compound & space group & system & experiment & theory & volume [Å³ per atom] \\
\hline
ordered In0.5Ga0.5S0.75Se0.25 & P3m1 & at 3 GPa & - & HSE06+D3(BJ) & 22.2 \\
RbBaSrO6I & R3 & - & - & DFT-PBEsol & 18.2 \\
CaS2 & Cmcm & - & - & DFT-r2SCAN & 24.6 \\
CuHg2AlTe4 & I-42m & - & - & DFT-HSE06 & 31.3 \\
Rb2TeO3 & P321 & -1.5% biaxial strain in the (0001) plane & unstrained Rb2TeO3 (C2/m): volume 22.73 Å³/atom (diffraction) & HISS & 22.5 \\
Hf3MoZr2C2N4 & Amm2 & - & - & DFT-PBEsol & 11.6 \\
Ga2S3 & C2/m & - & Ga2S3 (Cc): volume 21.34 Å³/atom (294 K, diffraction) & MACE-MPA-0+D3(BJ) (machine-learned potential) & 22.3 \\
Nb3MoAl2C2 & P3m1 & - & - & DFT-PBEsol & 14.0 \\
NaRb2TlI6 & R-3 & - & - & SevenNet-0 (machine-learned potential) & 47.5 \\
Pb6S2Te3Se & Cm & - & - & DFT-PBEsol & 29.8 \\
CrFe4Pt & F-43m & - & - & r²SCAN+rVV10 & 13.1 \\
InAl2PAs2 & Immm & - & - & r²SCAN+SOC & 19.0 \\
In4N2PAs & Pmm2 & - & - & PET-MAD-S 1.6 (machine-learned potential) & 20.7 \\
Sc3Co2Ni & P4/mmm & - & - & r²SCAN+rVV10 & 15.4 \\
Sn4CdSTe4 & R3m & - & - & DFT-PBEsol & 28.6 \\
ordered Ge0.125Si0.875 & I-42m & +3% biaxial strain in the (001) plane & - & DFT (LDA) & 20.7 \\
Cu2Au7 & P-31m & - & - & PET-OMat-S (machine-learned potential) & 16.8 \\
Mg2ZnO3 & P3m1 & at 12 GPa & - & rigid-ion Morse (force field) & 10.4 \\
Sn3Ge3Se4Te2 & Cm & - & - & PET-OMAD-S (machine-learned potential) & 25.8 \\
Cd4BeS5 & I-4m2 & - & - & DFT-HSE06 & 22.9 \\
HfZr2N & C2 & - & - & DFT (LDA) & 17.1 \\
Pt2NiSi6 & P-3m1 & - & - & SevenNet-l3i5 (machine-learned potential) & 15.2 \\
VTi2SiC4 & P3m1 & - & - & HSE12s & 11.7 \\
LuO2 & P-1 & - & - & DFT-HSE06 & 12.8 \\